Simulation summary

CsCuCl3 in I4/mcm, No. 140 was studied in r2SCAN+rVV10, where its bulk modulus B equals 24 GPa. Measurements on CsCuCl3 (distorted hexagonal perovskite, P6522) find a bulk modulus of 17 GPa (300 K, synchrotron powder XRD in diamond anvil cell).
Within r²SCAN, Rh2O3(II)-type Al2O3 is found to have a bulk modulus B of 256 GPa. As measured, Al2O3 (corundum, R-3c) has a bulk modulus of 257 GPa (isothermal).
CrB2 in P6_3/mmc, No. 194 (non-spin-polarized) was studied in r²SCAN, where its bulk modulus B equals 278 GPa. Experiment gives CrB2 (P6/mmm) a bulk modulus of 230 GPa (powder, high-pressure X-ray diffraction).
Within r²SCAN, MnIr4Zn2Sn in P4/mmm, No. 123 is found to have a bulk modulus B of 225 GPa.
Within r²SCAN, BaEuBe2Si2 in P-3m1 is found to have a bulk modulus B of 58 GPa.
Within r²SCAN, LiTaSiO5 in Cc, No. 9 is found to have a bulk modulus B of 121 GPa.
PbC6ClF in P1 was studied in r2SCAN+rVV10, where its bulk modulus B equals 86 GPa.
cubic perovskite LaMnO3 was studied in r²SCAN, where its bulk modulus B equals 194 GPa. As measured, LaMnO3 (Pnma) has a bulk modulus of 108 GPa.